Task: estimate the MACE-MPA-0+D3(BJ) (machine-learned potential) result for In2Al3P5 in I-4m2, no. 119 (at 1 GPa).
Answer: cell volume per atom 22.1 A^3/atom

Q: What does HSEsol give for Y2ScIn2 in Immm, no. 71?
A: The density of electronic states g(E) within roughly 0.2 eV on either side of the Fermi level is 0.767 states/eV per atom.

Q: What does DFT-r2SCAN give for sodium triniobate in C2/c, no. 15 (remark: without LO-TO splitting)?
A: The maximum zone-center phonon frequency (no LO-TO splitting) is 897 1/cm.

Task: estimate the DFT-HSE06 result for K2LiAlH6 in Fm-3m, no. 225.
Answer: calculated band gap Eg 3.51 eV

Task: estimate the DFT-HSE06 result for V2GaC in P63/mmc, no. 194 (+1.5% biaxial strain in the (0001) plane).
Answer: density of electronic states g(E) within roughly 0.2 eV on either side of the Fermi level 0.423 states/eV per atom, ΔE vs. the undeformed cell 6.404 meV per atom and average in-plane stress (σxx + σyy)/2 (tensile > 0) 5.356 GPa

Q: What does CHGNet 0.3.0 (machine-learned potential) give for rock-salt InP in Fm-3m (-0.5% biaxial strain in the (110) plane)?
A: The ΔE vs. the undeformed cell is 0.351 meV per atom and the average in-plane stress (σxx + σyy)/2 (tensile > 0) is -0.539 GPa.

Task: estimate the DFT-PBEsol result for SiGe3N4 in Pm, no. 6.
Answer: average electronic part of the relative permittivity 6.253 and orientationally averaged refractive index in the long-wavelength limit 2.501

Task: estimate the DFT (LDA) result for In4PAs2Sb in P-42m, no. 111 (remark: without LO-TO splitting).
Answer: maximum zone-center phonon frequency (no LO-TO splitting) 294 1/cm

When unstrained PtGa2 (CaF2 type, Fm-3m) is measured, the band gap is 0 eV (a metal, no gap).
Task: estimate the TPSS result for CaF2-type PtGa2 (+1% uniaxial strain along [001]).
Answer: calculated band gap Eg 0.00 eV

Task: estimate the DFT-PBEsol result for EuIr3B2 in P6/mmm, no. 191.
Answer: C13 164.9 GPa, C33 442.4 GPa, C44 139.0 GPa, maximum local spin moment 6.656 Bohr magnetons, isotropic Poisson ratio (VRH) 0.269 and polycrystalline longitudinal sound velocity 5.272 km s⁻¹

Q: What does PBEsol on HSE06 bands + spin-orbit coupling give for Zr2N2O in I4/mmm, no. 139?
A: The directionally averaged electron mobility at 300 K is 188.2 cm2/V·s, the electron mobility (⊥ c, 300 K) is 281.3 cm2/V·s, the μn (∥ c, T = 300 K) is 1.982 cm2/V·s, the 300 K electron mobility averaged within the strain plane is 281.3 cm2/V·s, the μe at 300 K (⊥ strained plane) is 1.982 cm2/V·s and the directionally averaged hole mobility at 300 K is 72.09 cm2/V·s.

Experiment gives LuTaO4 (P2/c) a volume of 11.92 Å³/atom (diffraction).
Task: estimate the optB88-vdW result for M-type lutetium tantalate.
Answer: cell volume per atom 12.1 A^3/atom

Q: What does DFT-r2SCAN give for Zr3NbC4 in Cmmm, no. 65?
A: The calculated band gap Eg is 0.00 eV.

Task: estimate the DFT-PBEsol result for TiPdS2 in P-6m2, no. 187.
Answer: calculated band gap Eg 0.00 eV

Task: estimate the r2SCAN+SOC result for HfNi2Si2 in I4/mmm, no. 139.
Answer: density of electronic states g(E) within roughly 0.2 eV on either side of the Fermi level 0.490 states/eV per atom

Q: What does MS2 give for Ag2Zn2In2Se3S3 in P1 (remark: doubtful: it includes the strain energy of another functional's geometry)?
A: The enthalpy of mixing ΔH_mix from the Cm end members AgZnInS3 and AgZnInSe3 is 4.300 meV per atom.

As measured, As2O3 (monoclinic, P21/c) at ambient pressure has a band gap of 4.0 eV.
Task: estimate the DFT-PBEsol result for arsenic trioxide in P31c, no. 159 (at 2.5 GPa).
Answer: calculated band gap Eg 2.49 eV

Task: estimate the DFT-r2SCAN result for Pb2TiHfO6 in P4mm, no. 99.
Answer: directional harmonic mean hole mass ⟨1/mh*⟩⁻¹ 0.553 m_0

Task: estimate the DFT-r2SCAN result for antiperovskite La3AlC.
Answer: density of electronic states g(E) within roughly 0.2 eV on either side of the Fermi level 0.612 states/eV per atom

Q: What does DFT-r2SCAN give for CdZn4O5 in I-4m2, no. 119?
A: The arithmetic mean of the Voigt and Reuss shear moduli is 32.49 GPa, the Hill Young's modulus EH is 90.50 GPa, the C11 is 203.8 GPa, the C12 is 85.06 GPa and the C13 is 130.1 GPa.

Task: estimate the DFT-r2SCAN result for Ba2Pb2SbSe2Br in I4/mmm, no. 139.
Answer: cell volume per atom 36.1 A^3/atom

Task: estimate the DFT-PBEsol result for Ga2NAs in P3m1 (+1.5% biaxial strain in the (11-20) plane) (remark: without LO-TO splitting).
Answer: maximum zone-center phonon frequency (no LO-TO splitting) 590 1/cm

Q: What does mBEEF give for MoNi3Zn2 in P4/mmm, no. 123?
A: The ΔHf is -0.16 eV/atom.

Task: estimate the DFT-PBEsol result for Hf4PdAl in I422, no. 97.
Answer: cell volume per atom 19.3 A^3/atom

Q: What does DFT-HSE06 give for CaScTaAu2 in I-4m2, no. 119?
A: The calculated band gap Eg is 0.00 eV.

Task: estimate the PET-OMat-S (machine-learned potential) result for L12 TiPt3 (at 8 GPa).
Answer: min. optical phonon freq. at Γ (imag. as negative) 111.6 1/cm

Task: estimate the DFT (LDA) result for Na4Be4AsP3 in Imm2, no. 44.
Answer: ΔHf -0.45 eV/atom

Task: estimate the AM05 result for CaZnGa2 in R-3m.
Answer: calculated band gap Eg 0.00 eV

Q: What does DFT-r2SCAN give for FeRu3Si4 in Im-3m?
A: The bulk elastic modulus is 274 GPa.

Q: What does MS1 give for BaGaAlTe4 in P4/nbm, no. 125?
A: The directional harmonic mean hole mass ⟨1/mh*⟩⁻¹ is 0.344 m_0.

Task: estimate the DFT-PBEsol result for MoSnO4 in P213, no. 198.
Answer: C44 15.61 GPa, isotropic Poisson ratio (VRH) 0.184, polycrystalline longitudinal sound velocity 2.903 km s⁻¹, speed of sound (shear waves, polycrystal) 1.806 km s⁻¹ and elastic Debye temperature θD 235.0 K

Q: What does DFT-r2SCAN give for K7TaO6 in R3, no. 146 (remark: without LO-TO splitting)?
A: The maximum zone-center phonon frequency (no LO-TO splitting) is 634 1/cm.